{"formula": "rock-salt GaP", "sg": "Fm-3m", "xc": "PBE+D3", "remark": "doubtful: it includes the strain energy of another functional's geometry", "ΔE relative to the ZB phase [meV/atom]": 387.3}
{"formula": "TaSi2C3", "sg": "Imm2, No. 44", "case": "(001) biaxial strain, ε = +1%", "xc": "rev-vdW-DF2", "DOS near EF (about ±0.2 eV) [states/eV per atom]": 0.225, "energy difference ΔE with respect to the unstrained lattice [meV/atom]": 2.424, "avg. in-plane stress (+ = tension) [GPa]": 3.425}
{"formula": "BP", "sg": "P63mc", "case": "at 10 GPa", "xc": "MACE-MPA-0 (machine-learned potential)", "cell volume per atom [Å^3/atom]": 11, "experiment": "BP (F-43m) at ambient pressure: volume = 11.77 Å³/atom (diffraction)"}
{"formula": "AuCd3", "sg": "Pm-3m, No. 221", "case": "(001) biaxial strain, ε = +1.6%", "xc": "PBEsol", "density ρ [g cm⁻³]": 11.50, "⟨dNN⟩ [angstrom]": 2.991, "minimum first-shell distance around Cd [angstrom]": 2.991, "largest Cd–ligand distance in the first coordination shell [angstrom]": 3.053, "out-of-plane strain normal to (001) [%]": -2.573, "experiment": "unstrained AuCd3 (Cu3P type, P63cm): density = 10.88 g/cm³ (X-ray density, X-ray diffraction)"}
{"formula": "GeSiO4", "sg": "P63", "case": "on the lattice of SnSiO4", "xc": "MACE-MPA-0 (machine-learned potential)", "lowest optical phonon frequency at Γ (imaginary shown as negative) [cm-1]": 59.59}
{"formula": "Mg2SnSe6S", "case": "nanosheet", "xc": "vdW-DF", "remark": "doubtful", "ionization energy [eV]": 6.3}
{"formula": "FeMnB2", "sg": "Amm2, No. 38", "xc": "PBE", "magnetic moment per atom [μB/atom]": 0.8, "experiment": "FeMnB2 (alloy, Pnma): saturation moment per atom = 0.6816 μB (magnetometry)"}
{"formula": "HgMnSe2", "sg": "P3m1, No. 156", "xc": "PBE", "DOS near EF (about ±0.2 eV) [states/eV per atom]": 0.032, "spin polarization near EF [%]": 44.97, "highest spin moment of any atom [μ_B]": 4.299}